When B2PSb in Pmc21 is calculated with DFT (PBEsol), the theoretical smallest direct gap is 0.446 eV. When P2Se in P21/m is calculated with r2SCAN+D3(BJ), the theoretical smallest direct gap is 0.657 eV. When 10H-SiC in P3m1 (+1% biaxial strain in the (10-10) plane, other dimensions held) is calculated with DFT (r2SCAN), the theoretical smallest direct gap is 3.510 eV. As measured, unstrained SiC (3C, F-43m) has a smallest direct gap of 6.0 eV (298 K). We ran hybrid DFT (HSE06) on IrPSe in Pmn21 (on the lattice of IrPTe) and found that its theoretical smallest direct gap is 2.115 eV. When B1 PbS (under biaxial strain of +2% in the (111) plane) is calculated with r2SCAN0, the theoretical smallest direct gap is 1.680 eV, the energy relative to the unstrained cell is 5.221 meV/atom and the mean in-plane stress, positive in tension is 1.678 GPa. Experimentally, unstrained PbS (rocksalt, Fm-3m) has a smallest direct gap of 0.41 eV (300 K, direct). We ran hybrid DFT (HSE06) on NaAlO2 in I-42d and found that its theoretical smallest direct gap is 6.012 eV. We ran hybrid DFT (HSE06) on InGa3N4 in Amm2 and found that its theoretical smallest direct gap is 1.970 eV. In the lab, InGa3N4 (alloy, P63mc) shows a band gap of 2.55 eV (film, 105 nm, 295 K, optical transmission). When CsNaLiP in R3m (on the lattice of CsNaLiAs) is calculated with hybrid DFT (HSE06), the theoretical smallest direct gap is 0.761 eV. We ran HSE12s on Sr2AlO3H in I4mm (at 3 GPa) and found that its theoretical smallest direct gap is 6.241 eV. When AgNbO3 in P4mm is calculated with M05-2X, the theoretical smallest direct gap is 6.647 eV. When AgNbO3 (Pbcm) is measured, the optical gap is 2.8 eV (roughly, at an unstated temperature, by optical absorption, on a polycrystal). We ran GFN1-xTB (tight binding) on 3R-MoSSe in R3m (remark: doubtful: it relaxed to a cell whose proportions differ from the given one's by over 8%) and found that its theoretical smallest direct gap is 1.304 eV. We ran GW (G0W0 from r2SCAN) on Ga4C3 in R-3m (under biaxial strain of +1.6% in the (0001) plane) and found that its theoretical smallest direct gap is 1.877 eV. We ran DFT (LDA) on InAsO4 in Cmcm and found that its theoretical smallest direct gap is 1.862 eV. When ZnGaPS in R3m is calculated with DD-RSH-CAM, the theoretical smallest direct gap is 3.126 eV. We ran DFT (r2SCAN) on KAlSbH in R3m (biaxially strained by +2% in the (0001) plane, cell otherwise fixed) and found that its theoretical smallest direct gap is 2.156 eV. When B3 ZnO is calculated with GW (G0W0 from r2SCAN), the theoretical smallest direct gap is 2.312 eV. In the lab, ZnO (F-43m) shows a band gap of 3.27 eV (zinc blende).